According to PBE, CuGaCr4S8 in F-43m has a volume per atom of 17.7 Å³ per atom.

According to r²SCAN+D3(BJ)-ATM, PAsO4 in #63 has a volume per atom of 12.0 Å³ per atom. As measured, PAsO4 (Pnma) has a volume of 12.71 Å³/atom (diffraction).

According to r²SCAN, Fe2Se3O9 in #176 (remark: not the ground state) has a volume per atom of 14.2 Å³ per atom. When Fe2Se3O9 (P63/m) is measured, the volume is 14.04 Å³/atom (293 K, diffraction).

At the PET-OMAD-S (machine-learned potential) level, the Pt-Cu compound PtCu in #99 (ε_[100] = -4.5%, uniaxial) shows a volume per atom of 13.0 Å³ per atom.

According to PBEsol, the Ni-Al compound Ni2Al5 in #166 (under biaxial strain of +0.8% in the (0001) plane) has a volume per atom of 14.1 Å³ per atom.

According to PET-MAD-S 1.6 (machine-learned potential), ordered InTe0.75S0.25 in #65 (under biaxial strain of -0.8% in the (001) plane) has a volume per atom of 31.2 Å³ per atom.

At the PET-OMat-S (machine-learned potential) level, the magnesium cadmium sulfide MgCd2S3 in #36 shows a volume per atom of 25.1 Å³ per atom.

According to r²SCAN, α-Zr2N2S has a volume per atom of 14.6 Å³ per atom. In experiments on it, the volume is 14.43 Å³/atom (diffraction).

According to WC, cotunnite-type SrH2 in Pnma has a volume per atom of 14.3 Å³ per atom. In the lab, it shows a volume of 14.93 Å³/atom (293 K, diffraction).

At the LDA level, hcp Al in P63/mmc shows a volume per atom of 15.8 Å³ per atom. Experiment gives Al (Fm-3m) a volume of 16.60 Å³/atom (diffraction).

At the Stillinger-Weber (force field) level, ordered Cd0.75Zn0.25Se in #156 shows a volume per atom of 26.3 Å³ per atom.

At the LDA level, the bismuth vanadium selenide BiVSe4 in #11 (initial symmetry P21/m) shows a volume per atom of 27.5 Å³ per atom.

According to r²SCAN, the Rh-Pt compound RhPt in #166 has a volume per atom of 14.5 Å³ per atom.

According to PBE, PtCo2Ge6 in Immm has a volume per atom of 16.4 Å³ per atom.

According to MACE-MPA-0 (machine-learned potential), the V-Pt-Ni compound VPtNi in #47 (under biaxial strain of +1.5% in the (001) plane) has a volume per atom of 13.4 Å³ per atom.

At the PBEsol level, the V-Fe-Co compound VFe2Co in #123 (ε_[100] = +0.75%, uniaxial) (remark: doubtful) shows a volume per atom of 11.2 Å³ per atom.

According to PBE, ordered Mg0.5Cd0.5SnO3 in #146 (under 6 GPa) has a volume per atom of 12.1 Å³ per atom.

At the PET-OMAD-S (machine-learned potential) level, delafossite ScCuO2 in #166 shows a volume per atom of 12.6 Å³ per atom. Experimentally, it has a volume of 12.75 Å³/atom (diffraction).

According to vdW-DF-cx, Si-II has a volume per atom of 15.5 Å³ per atom. In experiments on Si (Fd-3m), the volume is 20.02 Å³/atom (diffraction).

According to PBEsol, HfSnS4 in Cmmm (+0.75% uniaxial strain along [100]) has a volume per atom of 22.7 Å³ per atom.

According to PBEsol, the platinum palladium selenide PtPdSe4 in #14 has a volume per atom of 21.9 Å³ per atom.

According to PBEsol, the Mo-Ag compound MoAg6 in #225 (ε_[111] = -1.5%, uniaxial) has a volume per atom of 18.6 Å³ per atom.

According to r²SCAN, TaGeSi in #43 has a volume per atom of 15.4 Å³ per atom.

At the PBEsol level, the lithium indium tungsten oxide LiInW2O8 in #3 shows a volume per atom of 11.6 Å³ per atom. Experimentally, LiInW2O8 (C2/c) has a volume of 11.47 Å³/atom (293 K, diffraction).

At the PBE level, ordered Ga3.5Al0.5NP3 in #160 shows a volume per atom of 18.4 Å³ per atom.

At the LDA level, ordered In0.5Al0.5Sb in #156 (ε_[11-20] = +2%, uniaxial) shows a volume per atom of 31.2 Å³ per atom.

According to PBEsol, the mercury zinc telluride Hg2ZnTe3 in #44 has a volume per atom of 33.0 Å³ per atom.

According to MACE-MPA-0 (machine-learned potential), Rb2MgC2O6 in #166 has a volume per atom of 13.9 Å³ per atom.

According to PET-MAD-S 1.6 (machine-learned potential), ordered Hf0.2Zr0.6Ti0.2N in #8 (ε_[001] = +1.2%, uniaxial) has a volume per atom of 11.6 Å³ per atom.

At the PET-OMat-S (machine-learned potential) level, the Ba-Ag compound BaAg5 in #191 (under biaxial strain of +1.6% in the (0001) plane) shows a volume per atom of 23.9 Å³ per atom. Experimentally, unstrained BaAg5 (P6/mmm) has a volume of 21.94 Å³/atom (diffraction).

At the PBEsol level, PdNi3Ge2Si2 in #6 shows a volume per atom of 13.2 Å³ per atom.

At the r²SCAN+D3(BJ) level, Li4MgZnSiGeO8 in Pm (at 3 GPa) shows a volume per atom of 9.9 Å³ per atom.